* In32BiP31 in P-43m: r2SCAN+rVV10 calculated density 4.87 g/cm3, signed distance to the hull of all other phases (positive above) 8 meV per atom, cohesive energy per atom 3.42 eV atom⁻¹
* AgCo7Au8O16 in P-3m1: r2SCAN+U atomic volume 11.3 Å^3/atom
* Pd2YSi in No. 62: PBEsol calculated density 8.01 g/cm3, signed distance to the hull of all other phases (positive above) -24 meV per atom, DOS at the Fermi level 0.39 per eV per atom
* Fe4MgLiAs4 in No. 99: r2SCAN atomic volume 17.9 Å^3/atom
* Re4ZrY in No. 186, (11-20) face: r2SCAN electron work function 4.05 eV
* OsSiTe in No. 14: r2SCANh net magnetization 0.00 μB/atom
* Bi2SrO6 in No. 162: HSE06 computed band-gap energy 2.77 eV; vs experiment: optical gap = 2.0 eV (diffuse reflectance)
* CsScZr3N5 in R3m: r2SCAN+rVV10 bulk modulus B 165 GPa
* La4Si2PO8Cl in No. 11: r2SCAN+rVV10 atomic volume 15.9 Å^3/atom
* Sc6NaN2 in No. 164: r2SCAN calculated density 3.01 g/cm3, signed distance to the hull of all other phases (positive above) 103 meV per atom, cohesive energy per atom 4.74 eV atom⁻¹, DOS at the Fermi level 0.40 per eV per atom
* Zn3Bi2S6 in No. 217, fluorine substitutional on sulfur (FS): the study of a defect in HSE06 (with r2SCAN+rVV10's lattice and size correction) HSE06 fluorine donor ionization energy 1.40 eV, defect acceptor ionization energy E_A − E_V calculated with HSE06 3.14 eV, HSE06 ionization energy of the deepest defect level, measured from the nearer band edge 1.40 eV
* Pt31GeS32 in No. 44: r2SCANh calculated density 9.95 g/cm3
* SnOsRuMn in No. 216: r2SCAN net magnetization 0.00 μB/atom
* Ta2Ca2O7 in No. 227: r2SCAN+rVV10 atomic volume 12.8 Å^3/atom; vs experiment: volume = 12.67 Å³/atom (diffraction)
* HfScMgN3 in No. 151: HSE06 computed band-gap energy 1.65 eV
* SnTe3 in No. 4: r2SCAN atomic volume 33.3 Å^3/atom
* CoAu7Bi6Sb10 in R-3: r2SCAN modulus of rigidity (G) 29 GPa, Young's modulus E 77 GPa
* Mg3SbN in No. 221: HSE06 computed min. direct gap 1.56 eV, bandgap calculated with spin–orbit coupling (SOC) 1.25 eV; vs experiment: Mg3SbN (Pm-3m): smallest direct gap = 1.3 eV (film, 295 K, optical absorption onset)
* YLa2Sr2BaTe6 in No. 115: r2SCAN+rVV10 bulk modulus B 47 GPa
* B2 BePd, (210) face: r2SCAN electron work function 4.58 eV
* Ti2ScN2 in No. 71: r2SCAN net magnetization 0.00 μB/atom
* Ru4Na3O12 in No. 148: r2SCAN largest atom-resolved magnetic moment 1.15 Bohr magnetons, magnetisation μ_0M 0.00 T, magnitude of the spin polarisation of the Fermi-level density of states 9 %, magnetic energy difference ΔE = E_other − E_FM (lowest-energy other order) -157 meV per magnetic atom
* LaAsO4 in I41/a: r2SCAN computed band-gap energy 4.94 eV
* Zn4KP3 in No. 63: r2SCAN atomic volume 19.0 Å^3/atom; vs experiment: Zn4KP3 (R-3m): volume = 20.19 Å³/atom (200 K, diffraction)